Simulation summary

Q: What does DFT (PBE) give for wurtzite CdSe (pressure: 0.5 GPa)?
A: The calculated band gap is 0.67 eV.
As measured, CdSe (P63mc) at ambient pressure has a band gap of 1.7 eV (bulk).

Task: estimate the r2SCAN meta-GGA result for GaBO3 in No. 167 (at the lattice parameters of LuBO3).
Answer: calculated band gap 1.84 eV

Task: estimate the DFT (PBE) result for W7Ta in P-4m2.
Answer: calculated band gap 0.00 eV

Task: estimate the DFT (PBE) result for InAl2As3 in No. 156 (at the lattice parameters of GaAl2As3).
Answer: calculated band gap 1.06 eV

Q: What does GW (G₀W₀@PBE) give for FeSi-type RuSi in No. 198 (remark: doubtful: the step to a band edge, which was taken from another method's bands, may not hold here)?
A: The calculated band gap is 0.32 eV.
As measured, RuSi (P213) has a band gap of 0.26 eV (electrical transport).

Task: estimate the revPBE+D3(BJ) result for zinc-blende SiC (uniaxial ε_[110] = +2%, ε_⊥ = 0).
Answer: calculated band gap 1.21 eV
Measurements on unstrained SiC (3C, F-43m) find a band gap of 2.2 eV (298 K).

Q: What does PBE+D3(BJ) give for Hg4Te3Se in P-43m?
A: The calculated band gap is 0.00 eV.

Q: What does HSE06@PBE give for Li2O in Fm-3m (-3% biaxial strain in the (001) plane)?
A: The calculated band gap is 6.71 eV.
Measurements on unstrained Li2O (Fm-3m) find a band gap of 8.0 eV (single crystal).

Q: What does DFT (PBE) give for ordered Mg0.5Zn0.5O in No. 123?
A: The calculated band gap is 1.66 eV.
Experimentally, Mg0.5Zn0.5O (alloy, P63mc) has a band gap of 4.5 eV (film).

Q: What does r2SCAN meta-GGA give for hexagonal close-packed Y ((0001)-plane biaxial strain: +1.5%, cell clamped out of plane)?
A: The calculated band gap is 0.00 eV.
Experimentally, unstrained Y (α, P63/mmc) has a band gap of 0 eV (a metal, no gap).

Task: estimate the GW (G₀W₀@PBE) result for CaSe in Fm-3m (on the lattice of CaS).
Answer: calculated band gap 3.08 eV
When unstrained CaSe (NaCl type, Fm-3m) is measured, the band gap is 3.85 eV (single crystal, 2 K, indirect, X conduction band to Gamma valence band).

Q: What does HSE06@PBE give for BaS3 in No. 113 (-2% equibiaxial strain in (110))?
A: The calculated band gap is 2.30 eV.
Experimentally, BaS3 (P-421m) has an optical gap of 2.6 eV (give or take 0.1, at room temperature, from a Tauc plot of transmittance, on a polycrystalline film).

Q: What does GW (G₀W₀@PBE) give for LaScO3 in No. 187?
A: The calculated band gap is 2.97 eV.
When LaScO3 (Pnma) is measured, the band gap is 6.0 eV (onset of optical conductivity).

Q: What does HSE06 hybrid DFT give for Al2BAs3 in No. 156 (at the lattice parameters of Al2BP3)?
A: The calculated band gap is 1.18 eV.

Q: What does GW (G₀W₀@LDA) give for cubic KCaF3?
A: The calculated band gap is 10.20 eV.
Experiment gives KCaF3 (Pnma) a band gap of 10.86 eV.

Task: estimate the HSE06@PBE result for zinc-blende BN (under uniaxial strain of +3% in the [110] direction).
Answer: calculated band gap 5.41 eV
Experiment gives unstrained BN (cubic, F-43m) a band gap of 6.4 eV.

Task: estimate the HSE06 hybrid DFT result for ordered In0.5Ga0.5N in No. 160 (under uniaxial strain of +1% in the [0001] direction).
Answer: calculated band gap 1.24 eV
Measurements on In0.5Ga0.5N (alloy, wurtzite, P63mc) find a band gap of 1.75 eV (film, 295 K, optical absorption).

Task: estimate the GW (G₀W₀@PBE) result for zinc-blende GaP (pressure: 0.5 GPa).
Answer: calculated band gap 2.16 eV
In experiments on GaP (F-43m) at ambient pressure, the band gap is 2.26 eV (300 K).

Q: What does mBJ give for B3 ZnO (pressure: 6 GPa)?
A: The calculated band gap is 2.49 eV.
Experiment gives ZnO (zinc blende, F-43m) at ambient pressure a band gap of 3.27 eV.

Task: estimate the DFT (PBEsol) result for zinc-blende AlP in No. 216 (-1% equibiaxial strain in (001)).
Answer: calculated band gap 1.37 eV
As measured, unstrained AlP (F-43m) has a band gap of 2.45 eV (300 K, indirect absorption edge).

Q: What does DFT (PBEsol) give for alpha-MgH2?
A: The calculated band gap is 3.47 eV.

Q: What does DFT (PBE) give for B2NP in No. 115 (under uniaxial strain of +1% in the [001] direction)?
A: The calculated band gap is 0.56 eV.

Q: What does HSE06@PBE give for alpha-LiAlO2 in R-3m (-1.5% uniaxial strain along [0001])?
A: The calculated band gap is 8.34 eV.

Q: What does PBE+SOC give for hcp Ag in No. 194 (hcp (A3) input geometry)?
A: The calculated band gap is 0.00 eV.
As measured, Ag (Fm-3m) has a band gap of 0 eV (a metal, no gap).